Compound & Space group & Theory & Remark & Result & lab value \\
\hline
sillenite-type bismuth silicon oxide & - & MS2 & - & formation energy -1.37 eV atom⁻¹ & - \\
beta-pyrochlore RbOs$_2$O$_6$ & - & r²SCAN+D4 & in its own antiferromagnetic order & net magnetization 0.00 μB per atom & - \\
LiN3 & C2/m & AM05 & - & volume per atom 11.2 Å^3/atom & - \\
Mn$_3$Ta$_2$O$_8$ & I4$_1$/a & DFT (r2SCAN) & - & volume per atom 11.9 Å^3/atom & volume = 11.81 Å³/atom (100 K, diffraction) \\